Calculated properties

Formula	Space group	Case	Theory	Remark	Result	experiment
YCo3B2	P6/mmm	neutral Co-on-B antisite, 36-atom cell	AM05	-	D(E) averaged from about 0.4 eV below to about 0.4 eV above E_F 0.720 states/eV per atom; spin polarisation in the vicinity of the Fermi level -12.71 %; net spin magnetization integrated over the cell 2.474 μB; maximum site-projected spin moment 1.329 μB	-
MnCoB4	Pmm2	(110) surface, 7.1 Å film	PBEsol	doubtful	E_surf 2.66 J/m2	-
SnNbS₂Se₂	Cm	2D slab, thickness 1 layer	rev-vdW-DF2	doubtful	electron work function 5.67 eV	-
WMoS4	P-6m2	neutral Mo vacancy, 24-atom cell, from the pure elements	MACE-MPA-0+D3(BJ) (machine-learned potential)	-	E_form 5.57 eV	-
Co-Cu compound CoCu	P-3m1	-	MACE-MPA-0 (machine-learned potential)	-	lowest zone-centre optic mode frequency (negative when imaginary) 83.68 1/cm	-
SbVN₂Cl₂	R3m	2D slab, 2-layer-thick film	PBE+D3(BJ)	doubtful	electron work function 5.80 eV	-
Ir2PtPd2Ni3Si4	Pm	-	SevenNet-0 (machine-learned potential)	-	Voigt–Reuss–Hill shear modulus 29.17 GPa; modulus of elasticity (Hill average) 83.14 GPa; highest zone-center phonon frequency of the computed cell 408.6 1/cm; energy relative to the composition-weighted average of Pt₃Pd₂Ni₃Si₄ and Ir₃Pd₂Ni₃Si₄ in their Pm forms -1.562 meV/atom	-
Bi4SSe5	Pm	-	PBE+D3(BJ)	-	cell parameter a 7.141 Å; cell parameter along the b axis 4.123 Å; lattice constant c 9.738 Å; calculated density 7.540 g/cc; nearest-neighbor distance averaged over all atoms 2.861 Å; β (conventional cell) 104.1 degrees	-
ordered Sc₀.₅Al₀.₅N	P3m1	neutral N vacancy (next to 3 Al and 1 Sc), 36 atoms per supercell	B3LYP	-	calculated maximum gap around the Fermi energy 2.368 eV; calculated HOMO-LUMO gap 0.000 eV	-
AuCuSn2	P-3m1	(10-10) surface, 3.7 Å film	optB88-vdW	-	electron work function 4.34 eV	-
lithium copper sulfide (LiCuS₂)	Pnnm	(100) slab, 11.7 Å thick	PBE	-	electron affinity (EA) 5.32 eV	-
SrKCO₃F	P-6m2	-	SevenNet-l3i5+D3(BJ) (machine-learned potential)	-	volume 16.3 Å3/atom	volume = 16.07 Å³/atom (293 K, diffraction)
yellow thallous iodide	-	2D slab, thickness 1 layer	rev-vdW-DF2	-	cleavage energy E_cl 0.31 J/m2	-
Co-Al compound Co₂Al₅	C2/m	Fe atom occupying a Co lattice site, 25% Fe substitution	PBEsol	-	D(E) averaged from about 0.4 eV below to about 0.4 eV above E_F 0.449 states/eV per atom	-
(010)-oriented monoclinic hafnium dioxide surface	P2₁/c	7.8 Å thick	PBE	-	electron affinity (EA) 1.73 eV	HfO2 (phase not stated): electron affinity = 2.7 eV
MgSb₂O₆ (magnesium antimonate)	P4₂/mnm	neutral Mg vacancy, 36 atoms per supercell	r²SCAN	doubtful: the moment doesn't fit the electron count, so bands are partly filled on this k-mesh	net spin magnetization integrated over the cell 1.108 μB; maximum site-projected spin moment 0.429 μB	-